First-principles data

When CsTlF$_3$ (space group Fm-3m) (biaxial ε$_∥$ = -1.6%, (110) plane) is calculated with PBEsol, the calculated smallest direct gap is 2.062 eV. When MgZnO$_2$ (space group R-3m) is calculated with GW (G₀W₀@PBEsol), the calculated band gap is 4.6 eV. When Mg0.5Zn0.5O (alloy) is measured, the band gap is 4.5 eV (film, metastable solid solution). We ran PBE+SOC on PbAlGeH (space group P3m1) (+1.5% uniaxial strain along [0001]) and found that its density of states within about 0.2 eV of the Fermi level is 0.139 states/eV per atom. We ran r²SCAN+rVV10 on Hf2Ta3C5 (space group R-3m) (remark: doubtful: it includes the strain energy of another functional's geometry) and found that its energy of formation is -1.0 eV per atom. When RbVF$_3$ (space group Pm-3m) is calculated with PBE, the largest spin moment on one atom is 2.647 μB. When NaYCrO$_4$ (space group Pbcm) is calculated with PBE+U, the volume is 12 Å³ per atom. We ran PBEsol on CdZnTe$_2$ (space group R-3m) (keeping the PbZnTe$_2$ lattice) and found that its density of states within about 0.2 eV of the Fermi level is 0.510 states/eV per atom and its mean Fermi velocity is 5.174 10⁵ m/s. When Ag$_3$In$_4$ (space group I4/mmm) (+1.5% axial strain in the [001] direction) is calculated with r2SCAN, the mean transverse strain is -0.709 %. When a free-standing 2D crystal of MoReS$_4$ (keeping the MoReSe$_4$ lattice) is calculated with PBEsol, the density of states within about 0.2 eV of the Fermi level is 0.542 states/eV per atom. When GaAlO3 (space group Cm) (-1% biaxial strain in the (001) plane) is calculated with PBEsol, the calculated smallest direct gap is 3.422 eV. When GaAlO3 (alloy, R-3c) is measured, the band gap is 6.45 eV (film, XPS energy-loss onset). When η-Fe$_5$Si$_3$ (biaxial ε$_∥$ = -2.4%, (0001) plane) is calculated with PBEsol, the net moment is 0.8 μB per atom. As measured, unstrained Fe5Si3 (D8_8 (Mn5Si3 type), P63/mcm) has a saturation moment per atom of 0.606 μB (0 K). We ran PBEsol on Na$_3$PS$_4$ (space group P-42$_1$c) (under 1.5 GPa) and found that its volume is 20 Å³ per atom. In experiments on Na3PS4 (P-421c) at ambient pressure, the volume is 21.44 Å³/atom (300 K, diffraction).